First-principles data

Experimentally, GeBi2Te4 (R-3m) has a formation enthalpy of -114 kJ/mol. According to SevenNet-0 (machine-learned potential), GeBi2Te4 [R3m] (remark: doubtful: it includes the strain energy of another functional's geometry) has a formation energy of -0.21 eV atom⁻¹.
At the r2SCAN+rVV10 level, Sn2SeTe [P4/mmm] shows a formation energy of -0.33 eV atom⁻¹.
According to MACE-MPA-0 (machine-learned potential), O6 Sn1 Sr2 Ti1 [P4/m, No. 83] has a formation energy of -2.81 eV atom⁻¹.
At the DFT (PBE) level, Ga6 Mn2 Zr3 [Pmmn, No. 59] shows a formation energy of -0.46 eV atom⁻¹.
According to DFT-LDA, Ba1 H4 Pb1 [P-6m2, No. 187] has a formation energy of -0.12 eV atom⁻¹.
At the PET-OMat-S (machine-learned potential) level, Ge2 Se1 Sn1 Te2 [P1, No. 1] shows a formation energy of -0.20 eV atom⁻¹.
In experiments on Ta2O5 (β, orthorhombic), the formation enthalpy is -3.0283 eV/atom. According to DFT (PBEsol), Ta<sub>2</sub>O<sub>5</sub> (tantala) [Pmm2, No. 25] (remark: doubtful: it includes the strain energy of another functional's geometry) has a formation energy of -2.81 eV atom⁻¹.
In experiments on CrP (Pnma), the formation enthalpy is -124 kJ/mol, or -0.643 eV per atom (give or take 0.044, at 298 K, by chemical transport). At the PET-OMat-S (machine-learned potential) level, CrP (chromium phosphide) [P6<sub>3</sub>/mmc, No. 194] shows a formation energy of -0.51 eV atom⁻¹.
According to r2SCAN meta-GGA, Cd3ZnSeTe3 [R3m] has a formation energy of -0.59 eV atom⁻¹.
At the DFT (PBE) level, C3 N1 Zr4 [R-3m, No. 166] shows a formation energy of -1.17 eV atom⁻¹.
At the r2SCAN meta-GGA level, Cu1 Hf1 Zr1 [I4mm, No. 107] shows a formation energy of -0.15 eV atom⁻¹.
At the DFT-LDA level, C3 Ge2 Pb1 Si4 [P3m1, No. 156] shows a formation energy of 0.09 eV atom⁻¹.